Computed values

compound, space group, theory, result, experiment
C10H16BrN2S4Sb, P-1, r2SCAN+rVV10, splitting of the top two valence bands 0.00 eV, -
LaPd3O4, Pm-3n, r²SCAN, ΔHf -1.54 eV atom⁻¹, -
SrRhGa2, Cmcm, r²SCAN, imaginary part of the interband dielectric function at 3 eV 6.9; imaginary part of the interband dielectric function at 5 eV 4.9, -
Ca3Ni3Ge, Cmcm, r²SCAN, imaginary part of the interband dielectric function at 0.5 eV 74; imaginary part of the interband dielectric function at 0.75 eV 33; imaginary part of the interband dielectric function at 1 eV 24; imaginary part of the interband dielectric function at 1.25 eV 22; imaginary part of the interband dielectric function at 1.5 eV 21; imaginary part of the interband dielectric function at 2 eV 12, -
Pd4Pt2Au, C2/m, r²SCAN, average volume per atom 15.4 Å³/atom, -
HfZrBi4, I422, r2SCAN+rVV10, imaginary part of the interband dielectric function at 3 eV 22; imaginary part of the interband dielectric function at 5 eV 10, -
Rb2Cd(SeO3)2, R-3m, HSE, theoretical bandgap energy 5.44 eV, "band gap 4.75 eV (powder, UV-vis diffuse reflectance)"
La2Cu4AuSn3, P-4m2, r²SCAN, La 5d PDOS at EF (states/eV/La atom) 0.84; La 4f PDOS at EF (states/eV/La atom) 0.094; Cu 3d PDOS at EF (states/eV/Cu atom) 0.10; Au 5d PDOS at EF (states/eV/Au atom) 0.078; Sn 5s PDOS at EF (states/eV/Sn atom) 0.024; Sn 5p PDOS at EF (states/eV/Sn atom) 0.39, -
Eu2Te4O11, C2/c, r²SCAN, C11 131 GPa; C12 27.8 GPa; C13 33.2 GPa; C22 107 GPa; C23 39.2 GPa; C33 71.3 GPa, -
VMo8, I4/mmm, r²SCAN, optical absorption per unit volume of a small spherical particle in water between 400 and 700 nm 9.3 μm²/μm³; optical absorption per unit volume of a small spherical particle in water between 700 and 1350 nm 4.0 μm²/μm³, -
Ti4NiInN2, P-6m2, r²SCAN, density of states at the Fermi level 0.62 per eV per atom, -
Co(VO)2(PO4)2·4H2O, P-1, r2SCAN+U, electron density-of-states effective mass 16 mₑ; CB effective density of states at room temperature 1.6e+21 per cm³; energy separation to the next conduction band of the same spin 0.00 eV; hole effective mass mh* 34 mₑ; hole density-of-states effective mass 16 mₑ; effective density of states in the valence band at room temperature 1.6e+21 per cm³, -